DFT results

Au2MgSiS4 [Pmn21, orthorhombic] | PBE0 | calculated direct band gap 3.546 eV
InGa5Al2Te8 [P3m1] | PBE0@PBE | calculated E_g 1.28 eV
niobium hemicarbide [P-3m1, trigonal], (0001) plane strained biaxially by +2.4%, remaining dimensions unchanged | DFT-PBEsol | mean density of states in a window of roughly ±0.2 eV centred on E_F 0.516 states/eV per atom | strain energy E_s 26.46 meV/atom | average in-plane stress (σ_xx + σ_yy)/2 (tensile > 0) 12.33 GPa
Hf2BiKO6 [Amm2, orthorhombic], +1.5% equibiaxial strain in (100) | DFT-PBEsol (remark: doubtful) | strain energy E_s 4.992 meV/atom
ordered Ga0.5Al0.5BN2 [Cm, monoclinic], under uniaxial strain of +1.5% in the [001] direction | DFT-PBEsol (remark: without LO-TO splitting) | highest Γ-point phonon frequency 998 1/cm
Mn4Se3Te [Pmm2], -2.4% uniaxial strain along [100] | DFT-PBE | average volume per atom 19.9 A^3/atom
PbZrO3 [Amm2] | DFT-PBEsol | hole eff. mass (directional harmonic avg.) 0.575 m₀
SnVS4 [P3m1, trigonal] | DFT-PBEsol (remark: doubtful: it includes the strain energy of another functional's geometry) | E_f -0.59 eV/atom
ordered Sn0.125Si0.875 [Pm, monoclinic], +1% equibiaxial strain in (001) | GFN1-xTB (tight binding) (remark: doubtful: the gap is so narrow that the bands may be crossed or inverted) | calculated direct band gap 0.234 eV
Fe2Na2F7 [Imm2, orthorhombic] | PBE+U | calculated band gap on the k-point mesh, which may exceed the true gap (0 if below 0.1 eV) 1.61 eV
CuGe3Te4 [Cmmm, orthorhombic], under uniaxial strain of +1.6% in the [001] direction | CHGNet 0.3.0 (machine-learned potential) | average volume per atom 25.5 A^3/atom
L10 GaTi, under uniaxial strain of -1.2% in the [001] direction | DFT-r2SCAN (remark: without LO-TO splitting) | highest Γ-point phonon frequency 275 1/cm
CuMoTi [F-43m, cubic] | DFT-PBEsol | total magnetic moment per atom 0.78 Bohr magnetons per atom
WVGeSi3 [Amm2, orthorhombic] | PET-OMAD-S (machine-learned potential) | bulk elastic modulus 188 GPa
barium hypomanganate [R-3m, rhombohedral] | DFT-r2SCAN | total magnetic moment per atom 0.31 Bohr magnetons per atom
BT2 [C2, monoclinic], -2.4% equibiaxial strain in (100) | PBEsol+U | calculated E_g 2.31 eV [measured: unstrained BaTi2O5 (C2): band gap = 3.4 eV (single crystal, optical absorption edge)]
Pt2Ir [Immm, orthorhombic] | DFT-PBE | E_f 0.09 eV/atom
Na2PNO6 [Pm, monoclinic] | DFT-PBEsol | ⟨d⟩ from the Na site to its 12 NNs 2.821 Å
PdPTe [Cm, monoclinic], under uniaxial strain of +2% in the [100] direction, other dimensions fixed | DFT (LDA) | average nearest-neighbour interatomic distance 2.476 Å | shortest Te nearest-neighbour distance 2.640 Å | d_max from Te to its first coordination shell 2.795 Å
SnSSe, nanosheet, uniaxially strained in-plane by +0.75%, normal to a shortest lattice vector | CHGNet 0.3.0 (machine-learned potential) | strain energy E_s 0.118 meV/atom | σ_2D (uniaxial, tensile positive) 0.118 N/m
CsCuVN2 [P-4m2], on the lattice of RbCuVN2 | DFT-r2SCAN | mean density of states in a window of roughly ±0.2 eV centred on E_F 0.305 states/eV per atom | spin polarisation near the Fermi level 87.20 %
ScMgSe2I [I-4m2, tetragonal], +1.5% [001]/[100] shear strain | DFT-PBEsol | average nearest-neighbour interatomic distance 2.648 Å | shortest I nearest-neighbour distance 3.008 Å | d_max from I to its first coordination shell 3.018 Å
β-tin germanium | DFT-PBE | bulk elastic modulus 69 GPa [measured: Ge (diamond, Fd-3m): bulk modulus = 75 GPa (300 K)]
Cu2GaAlO4 [P-3m1], +1% uniaxial strain along [11-20], other dimensions held | revTPSS (remark: doubtful) | hole eff. mass (directional harmonic avg.) 2.985 m₀
ZnSn3O4, nanosheet | DFT-PBE | conduction-band effective mass 0.66 m₀
ordered Sc0.25Al0.25In0.5N [P2/m, monoclinic], +2% equibiaxial strain in (001) | DFT-PBE (remark: doubtful) | ⟨ε_∞⟩ 9.329
TiNbHf2O8 [P-42m, tetragonal] | DFT-PBEsol | average volume per atom 10.5 A^3/atom
Pt2Si [I4/mmm], -1% biaxial strain in the (001) plane | DFT-PBE | softest optical mode frequency at q = 0 (negative if unstable) 127.3 1/cm
ordered PbSe0.5Te0.5 [Pmc21, orthorhombic] | DFT (LDA) (remark: doubtful: it includes the strain energy of another functional's geometry) | E_f -0.36 eV/atom
antiperovskite Li3OBr [Pm-3m] | DFT-PBEsol | theoretical density 3.179 g/cm3 | average nearest-neighbour interatomic distance 2.131 Å | unit cell dimension a 3.936 Å | ⟨d⟩ from the Br site to its 12 NNs 2.783 Å [measured: a = 4.02 Å (antiperovskite)]
Bi2Te2S, nanosheet | GLLB-SC | hole eff. mass (directional harmonic avg.) 0.377 m₀
AlPbGeH [P3m1, trigonal], under uniaxial strain of +1.5% in the [0001] direction | DFT (LDA) | average volume per atom 17.9 A^3/atom